How well do first-principles methods describe CuC10N2H8Br4 (P-1)?

Volume
- measured: 13.83 Å³/atom (85 K, diffraction)
- calculated, r2SCAN+rVV10: 13.51 Å³/atom